As measured, unstrained BiSbTe3 (alloy, R-3m) has a highest zone-centre phonon of 155.5 cm⁻¹ (Raman). With CHGNet 0.3.0+D3(BJ) (machine-learned potential), we obtain for BiSbTe3 in R3m (-2.25% biaxial strain in the (0001) plane) (remark: without LO-TO splitting) a top zone-centre optical mode of 130 1/cm.
Calculations on Li2IrGa in F-43m with PET-OMAD-S (machine-learned potential) (remark: without LO-TO splitting) yield a top zone-centre optical mode of 434 1/cm.
Calculations on WMoO6 in Amm2 (+1% biaxial strain in the (001) plane) with GGA-PBEsol (remark: without LO-TO splitting) yield a top zone-centre optical mode of 938 1/cm.
With BLYP, we obtain for rock salt titanium nitride in Fm-3m (remark: without LO-TO splitting) a top zone-centre optical mode of 473 1/cm.
With PET-OMAD-S (machine-learned potential), we obtain for InGa3N3As in P3m1 (remark: without LO-TO splitting) a top zone-centre optical mode of 645 1/cm.
With vdW-DF-cx, we obtain for PbCdO2 in Pmma (remark: doubtful: it relaxed to a cell whose proportions differ from the given one's by over 8%; without LO-TO splitting) a top zone-centre optical mode of 252 1/cm.
Measurements on unstrained AgBr (NaCl type, Fm-3m) find a zone-centre TO phonon of 79 cm⁻¹. With GGA-PBEsol, we obtain for silver bromide (AgBr) in Fm-3m (on the lattice of AgCl) (remark: without LO-TO splitting) a top zone-centre optical mode of 131 1/cm.
With MACE-MPA-0 (machine-learned potential), we obtain for InAlS3 in C2/m (remark: without LO-TO splitting) a top zone-centre optical mode of 352 1/cm.
With MACE-MPA-0+D3(BJ) (machine-learned potential), we obtain for PbFCl-type bismuth oxide bromide (+0.75% uniaxial strain along [100]) (remark: without LO-TO splitting) a top zone-centre optical mode of 470 1/cm.
With CHGNet 0.3.0 (machine-learned potential), we obtain for HfTiO2 in P321 (remark: without LO-TO splitting) a top zone-centre optical mode of 427 1/cm.
Calculations on C2Si in P3m1 with CHGNet 0.3.0 (machine-learned potential) (remark: without LO-TO splitting) yield a top zone-centre optical mode of 1000 1/cm.
Calculations on scheelite-type KTcO4 in I41/a (at 9 GPa) with GGA-PBE (remark: without LO-TO splitting) yield a top zone-centre optical mode of 945 1/cm.
With MACE-MPA-0+D3(BJ) (machine-learned potential), we obtain for AlB3N4 in Pmm2 (at 1.5 GPa) (remark: without LO-TO splitting) a top zone-centre optical mode of 1480 1/cm.
Calculations on Zn2TeS in P4/mmm with GGA-PBEsol (remark: without LO-TO splitting) yield a top zone-centre optical mode of 189 1/cm.
With PET-MAD-S 1.6 (machine-learned potential), we obtain for HfZr4NbN6 in Cm (remark: without LO-TO splitting) a top zone-centre optical mode of 516 1/cm.
Calculations on Cu2CdZnO4 in Cm with MACE-MPA-0 (machine-learned potential) (remark: without LO-TO splitting) yield a top zone-centre optical mode of 465 1/cm.
In the lab, unstrained Ge (4-layer polytype, P63/mmc) shows a highest zone-centre phonon of 299 cm⁻¹ (powder, Raman). With optB86b-vdW, we obtain for hexagonal-diamond germanium (-2.4% biaxial strain in the (10-10) plane, other dimensions held) (remark: doubtful: the k-mesh, or the interpolation on it, may be too coarse; without LO-TO splitting) a top zone-centre optical mode of 293 1/cm.
Calculations on TaNbC2 in P-6m2 (+1.6% biaxial strain in the (0001) plane) with PET-OMat-S (machine-learned potential) (remark: without LO-TO splitting) yield a top zone-centre optical mode of 656 1/cm.
With MACE-MPA-0 (machine-learned potential), we obtain for Sr2Zr2Ni3O8 in I4/mmm (remark: without LO-TO splitting) a top zone-centre optical mode of 530 1/cm.
With MACE-MPA-0 (machine-learned potential), we obtain for MgGeZn2O4 in P3m1 (on the lattice of MgCdZn2O4) (remark: without LO-TO splitting) a top zone-centre optical mode of 526 1/cm.
With GGA-PBEsol, we obtain for NbMoN2 in P-3m1 (remark: without LO-TO splitting) a top zone-centre optical mode of 612 1/cm.
With EAM (force field), we obtain for D022 TiAl3 in I4/mmm (remark: doubtful: it relaxed to a cell whose proportions differ from the given one's by over 8%; without LO-TO splitting) a top zone-centre optical mode of 286 1/cm.
Calculations on SnGeSi6 in R3m (+3.6% biaxial strain in the (0001) plane) with SevenNet-0 (machine-learned potential) (remark: without LO-TO splitting) yield a top zone-centre optical mode of 401 1/cm.
Calculations on hexagonal La2O2S in P-3m1 (+0.75% biaxial strain in the (0001) plane) with RPBE (remark: without LO-TO splitting) yield a top zone-centre optical mode of 390 1/cm.
With LDA, we obtain for Cd2PI in P3m1 (+1% uniaxial strain along [11-20]) (remark: without LO-TO splitting) a top zone-centre optical mode of 304 1/cm.
Calculations on ZrTaSi4 in F222 with PET-OMat-S (machine-learned potential) (remark: without LO-TO splitting) yield a top zone-centre optical mode of 398 1/cm.
Calculations on SrCdZnAs2 in P3m1 (+3% biaxial strain in the (0001) plane) with GGA-PBE (remark: without LO-TO splitting) yield a top zone-centre optical mode of 172 1/cm.
Experimentally, unstrained AlP (zincblende, F-43m) has a zone-centre TO phonon of 54.5 meV. With GGA-PBEsol, we obtain for zinc-blende AlP in F-43m (-1% biaxial strain in the (001) plane) (remark: without LO-TO splitting) a top zone-centre optical mode of 444 1/cm.
Calculations on Mo2SeTe3 in P3m1 (+2% uniaxial strain along [11-20]) with r²SCAN+rVV10 (remark: without LO-TO splitting) yield a top zone-centre optical mode of 316 1/cm.
With MACE-MPA-0 (machine-learned potential), we obtain for Pb3Se2Te in P-3m1 (+0.75% biaxial strain in the (0001) plane) (remark: without LO-TO splitting) a top zone-centre optical mode of 165 1/cm.
With EAM (force field), we obtain for W3Mo3PtAg in Pmmm (remark: without LO-TO splitting) a top zone-centre optical mode of 194 1/cm.
Calculations on NiSi2 in Fm-3m (at 1.5 GPa) with PET-MAD-S 1.6 (machine-learned potential) (remark: without LO-TO splitting) yield a top zone-centre optical mode of 335 1/cm.